CuZnAuSiTe4 [I-4] by DFT-r2SCAN → E_form -0.18 eV/atom
Ca2InGa [Fm-3m], (1 1 0) face by DFT-PBEsol → specific surface energy 0.74 J/m^2
AgIn3Sb2Te2 [P-4m2] by HSEsol (remark: without LO-TO splitting) → maximum zone-center phonon frequency (no LO-TO splitting) 189 1/cm
CaMg2N2 (calcium magnesium nitride) [P-3m1], temperature: 300, grain: 20 by DFT-r2SCAN → κph ∥ c (300 K, BTE, r2SCAN) 13.26 W/m·K
CaPtHf2O6 [Cmmm] by DFT-r2SCAN → magnetic moment 0.00 μ_B/atom
Zr3Co3CuSnBi2 [Imm2] by r2SCAN+rVV10 → V/N 17.9 Å^3/atom
AlWO4 [C2/m], (2 0 -1) face by r2SCAN+U+rVV10 → ionization energy 6.10 eV
TiRe5O18 [P-3m1] by r2SCAN, from the optical spectrum → free-carrier plasma energy 3.91 eV
Ca5PtAu2 [Pbam] by DFT-r2SCAN → magnetic moment 0.00 μ_B/atom
Cs2Cd3Te4 [Ibam], temperature: 300 by Boltzmann equation in the hybrid HSE06 → orientationally averaged κph at room temperature from the BTE with HSE06 force constants 0.34 W/m·K, smallest eigenvalue of κ_lat (HSE06, phonon BTE, T = 300 K) 0.23 W/m·K, κL,max/κL,min at room temperature (HSE06, BTE) 1.77, mean relative phonon linewidth at room temperature (BTE, HSE06) 4.80 %, ratio of coherences' conductivity κC to total lattice thermal conductivity at room temperature (Boltzmann equation, HSE06) 27.52 %
CaMnO3 [Cmcm] by r2SCAN+U → bulk modulus K 173 GPa [observed: CaMnO3 (orthorhombic perovskite, Pnma): bulk modulus 171 GPa (powder, angle-dispersive XRD under pressure)]
Na6LiSc14As7S14 [R3] by r2SCAN+rVV10 → bulk modulus K 62 GPa
Bi13As2 [P-3m1] by r2SCAN, intrinsic part, bands filled at 300 K → r2SCAN spin Hall conductivity with spin polarization parallel to the spin current 214 ħ/e S/cm, spin Hall conductivity (r2SCAN) 891 ħ/e S/cm
O-form phosphorus(V) oxide by DFT-HSE06 → calculated lowest direct bandgap 7.63 eV
Tl2BaSnTe4 [P-421c], temperature: 300 by r2SCAN+rVV10 → κph ∥ c (300 K, BTE, r2SCAN) 0.24 W/m·K
Ni6Be5Zn3 [P4/mmm] by DFT-r2SCAN → crystal density 7.15 g/cm³, E_hull (compound itself excluded from the hull) 24 meV/atom, cohesive energy 4.02 eV/atom, DOS at the Fermi level 0.35 per eV per atom
Sr3Al2O6 (tristrontium aluminate) [R-3c] by DFT-HSE06 → calculated bandgap energy 5.06 eV [observed: Sr3Al2O6 (Pa-3): band gap 6.3 eV]
Sn4Sb [C2/m], (4 0 -1) face by DFT-r2SCAN → work function φ 4.26 eV
SrCu2SiTe4 [I-42m] by DD-r2SCANH with spin-orbit coupling → excess of the smallest direct bandgap over the fundamental bandgap at the DD-r2SCANH level 0.00 eV
PtSeS [R3m] by vdW-DF-cx → V/N 20.9 Å^3/atom
CuPt-ordered InGaAs2 [R3m] by r2SCAN+rVV10 → bulk modulus K 65 GPa
CaYCrTcO6 [P21] by r2SCAN+U → largest site-resolved magnetic moment 2.31 μ_B, magnetization 0.00 T, energy of the lowest non-ferromagnetic order relative to the ferromagnetic state -80 meV per magnetic atom
Rb3O [P63/mcm] by optB86b-vdW → magnetic moment 0.00 μ_B/atom
In3S4 [Fd-3m] by r2SCAN with the coupling to phonons → electronic heat capacity coefficient calculated with r2SCAN, after any correction for spin-orbit interaction 12.93 mJ/(mol K²)